Calculated properties

| formula | space group | case | observed | method | remark | result |
|---|---|---|---|---|---|---|
| RuSi$_2$ | No. 225 | fixed NiSi$_2$ cell | - | GGA-PBE | without LO-TO splitting | highest Γ-point phonon frequency 346 cm-1 |
| NiCo$_2$Mo$_2$Si$_4$ | No. 156 | - | - | LAK | - | calculated energy band gap 0.00 eV |
| 3R-MoS2 | R3m | at 4 GPa | MoS2 (3R, R3m) at ambient pressure: a = 3.17, c = 18.38 Å, density = 5.0098 g/cm³ (single crystal) | PBE+D3(BJ) | - | lattice parameter a 3.122 Å; unit-cell parameter c 17.21 Å; mass per unit volume 5.488 g cm⁻³; ⟨d$_{NN}$⟩ 2.386 Å; minimum first-shell distance around Mo 2.385 Å; longest Mo bond length in the first coordination shell 2.387 Å |
| Al$_2$AgTi | No. 156 | fixed TiNiAl$_2$ cell | - | BLYP | - | DOS near E$_F$ (about ±0.2 eV) 0.870 states/eV per atom |
| Ag$_7$InO$_4$ | No. 12 | +0.75% isotropic strain within the (001) plane | - | GGA-PBE | - | calculated energy band gap 0.00 eV |
| Pb2ZrSnO6 | P4/mmm | - | - | GGA-PBEsol | doubtful | harmonic average of the effective mass of holes over crystal directions 1.661 mₑ |
| Cs2Pb2Br3I3 | Cmmm | - | - | SevenNet-0 (machine-learned potential) | - | G$_H$ 6.18 GPa; Young's modulus E in the Hill approximation 16.63 GPa; Poisson's ratio (Voigt–Reuss–Hill average) 0.345; speed of sound (longitudinal, polycrystalline) 2.411 km s⁻¹; v$_t$ (polycrystal) 1.172 km s⁻¹; θ$_D$^el 107.9 K |
| tetragonal PbTiO3 | P4mm | +1% biaxial strain in the (001) plane | - | GW (G0W0 from LDA) | - | calculated lowest direct bandgap 3.494 eV |
| Al$_2$PSb | No. 160 | under 4 GPa pressure | - | PET-OMat-S (machine-learned potential) | - | lowest q = 0 optical phonon frequency ν$_{opt}$ (minus sign if imaginary) 58.85 cm-1 |
| Cd$_2$SeTe | No. 160 | - | - | BLYP | - | G$_H$ 12.90 GPa; Young's modulus E in the Hill approximation 34.50 GPa; total-energy difference E − E_P3m1 -4.25 meV atom⁻¹; Poisson's ratio (Voigt–Reuss–Hill average) 0.338; speed of sound (longitudinal, polycrystalline) 3.209 km s⁻¹; v$_t$ (polycrystal) 1.589 km s⁻¹ |
| Ba2TiMoO6 | I4/mmm, #139 | lattice fixed to that of Sr2TiMoO6 | - | DFT-LDA | - | DOS near E$_F$ (about ±0.2 eV) 0.283 states/eV per atom |
| TiRuIrAl | P4mm | -1% uniaxial strain along [110] | - | GGA-PBE | - | lowest q = 0 optical phonon frequency ν$_{opt}$ (minus sign if imaginary) 136.1 cm-1 |
| AlInS$_3$ | No. 194 | +1% strain applied along the [11$\bar{2}$0] axis | - | DFT-LDA | - | strain energy E$_s$ 0.387 meV atom⁻¹; uniaxial normal stress (compression negative) 0.613 GPa |
| cubic WO$_3$ | - | +1% isotropic strain within the (001) plane | - | PET-OMAD-S (machine-learned potential) | - | strain energy E$_s$ 5.409 meV atom⁻¹; average in-plane normal stress (+ tensile, − compressive) 6.123 GPa |
| BAs | No. 186 | fixed BP cell | unstrained BAs (zinc blende, F-43m): bulk modulus = 148 GPa | DFT-LDA | - | K$_0$ 271 GPa |
| As$_2$SiO$_5$ | No. 36 | - | - | SevenNet-l3i5 (machine-learned potential) | - | G$_H$ 38.62 GPa; Young's modulus E in the Hill approximation 94.26 GPa |
| KLuS2 | R-3m | +3% biaxial strain in the (10-10) plane | unstrained KLuS2 (R-3m): volume = 24.61 Å³/atom (301 K, diffraction) | PBEsol+D3(BJ) | - | atomic volume 23.9 Å^3/atom |
| TaAlO$_4$ | No. 119 | - | - | GGA-PBE | without LO-TO splitting | highest Γ-point phonon frequency 710 cm-1 |
| HfSiC2 | P3m1 | - | - | MACE-MPA-0 (machine-learned potential) | - | ΔE$_f$ -0.02 eV per atom |
| AlTaTi$_2$C$_2$ | No. 194 | (0001) biaxial strain, ε$_∥$ = -3.6%, ε$_⊥$ = 0 | - | GGA-PBEsol | - | ⟨d$_{NN}$⟩ 2.186 Å; minimum first-shell distance around C 2.037 Å; longest C bond length in the first coordination shell 2.188 Å |
| SbSeI | No. 62 | - | - | PBEsol+D3(BJ) | doubtful | harmonic average of the effective mass of holes over crystal directions 0.626 mₑ |
| L12 PtNi$_3$ | - | +0.75% isotropic strain within the (001) plane | - | GGA-PBE | - | mass per unit volume 12.55 g cm⁻³; ⟨d$_{NN}$⟩ 2.583 Å; minimum first-shell distance around Ni 2.583 Å; longest Ni bond length in the first coordination shell 2.603 Å; ε$_{zz}$ (z normal to the (001) plane) -0.861 % |
| hcp Zn | P63/mmc | - | volume = 15.21 Å³/atom (diffraction) | GGA-PBEsol | - | atomic volume 14.0 Å^3/atom |
| Al$_2$AsSb | No. 31 | - | - | r2SCAN meta-GGA | without LO-TO splitting | highest Γ-point phonon frequency 368 cm-1 |
| GeBr$_4$ | No. 215 | +3% isotropic strain within the (001) plane | - | DFT-LDA | - | conduction-band effective mass 0.38 mₑ |
| SnGa$_2$Ti$_2$Ge | No. 99 | +0.5% strain applied along the [110] axis | - | DFT-LDA | - | calculated energy band gap 0.00 eV |
| K2NCl | P-6m2 | - | - | WC | - | DOS near E$_F$ (about ±0.2 eV) 0.733 states/eV per atom |
| Na | I4/mmm | - | - | PET-OMAD-S (machine-learned potential) | - | elastic modulus C$_{11}$ 8.30 GPa; elastic modulus C$_{12}$ 8.01 GPa; elastic modulus C$_{13}$ 7.75 GPa; elastic modulus C$_{33}$ 8.70 GPa; elastic modulus C$_{44}$ 6.04 GPa |
| Ga4NP2As | R3m | - | - | DFT-LDA | doubtful: it includes the strain energy of another functional's geometry | ΔE$_f$ -0.25 eV per atom |
| SnO$_2$ | No. 4 | - | SnO2 (P42/mnm): volume = 11.91 Å³/atom (diffraction) | MACE-MPA-0 (machine-learned potential) | doubtful: it relaxed to a cell whose proportions differ from the given one's by over 8% | atomic volume 23.3 Å^3/atom |
| InTlS$_3$ | No. 160 | (0001) biaxial strain, ε$_∥$ = +2%, ε$_⊥$ = 0 | - | PBE+D3(BJ) | - | ⟨d$_{NN}$⟩ 2.643 Å; minimum first-shell distance around Tl 2.612 Å; longest Tl bond length in the first coordination shell 2.959 Å |
| Al3N2P | P3m1 | on the lattice of Ga3N2P | - | r²SCAN+D3(BJ) | - | DOS near E$_F$ (about ±0.4 eV) 0.044 states/eV per atom |